Simulation summary

crystal & symmetry & system & functional & remark & volume [Å³/atom] & experiment \\
\hline
Cd₂Si₂Bi₃Sb & #5 & - & TM & doubtful: this method may have relaxed the cell to another structure than the given one & 30.9 & - \\
TaAu₃ intermetallic & #123 & - & r2SCAN+rVV10 & - & 17.3 & - \\
TiNb₃C₂N₂ & #123 & - & HSE06 & - & 10.5 & - \\
potassium phosphide & #194 & - & PET-OMat-S (machine-learned potential) & - & 36.3 & - \\
CaMg₂Pd₃ intermetallic & #123 & - & MACE-MPA-0 (machine-learned potential) & - & 18.0 & - \\
Nb₄W₅ intermetallic & #164 & - & r²SCAN & - & 16.7 & - \\
2H-gallium arsenide & - & - & PBEsol & - & 22.6 & GaAs (F-43m): volume = 22.59 Å³/atom (diffraction) \\
VRuRhPt intermetallic & #47 & - & r2SCAN+SOC & - & 13.7 & - \\
zinc-blende ZnS & - & - & MS-PBEl & - & 20.2 & volume = 20.51 Å³/atom (diffraction) \\
In5GaP5As & P3m1 & -2% biaxial strain in the (11-20) plane & PBEsol & - & 24.3 & - \\
V4WC4 & I4/m & - & PBEsol & - & 9.8 & - \\
Ga₂PBi & #156 & - & r²SCAN & - & 25.7 & - \\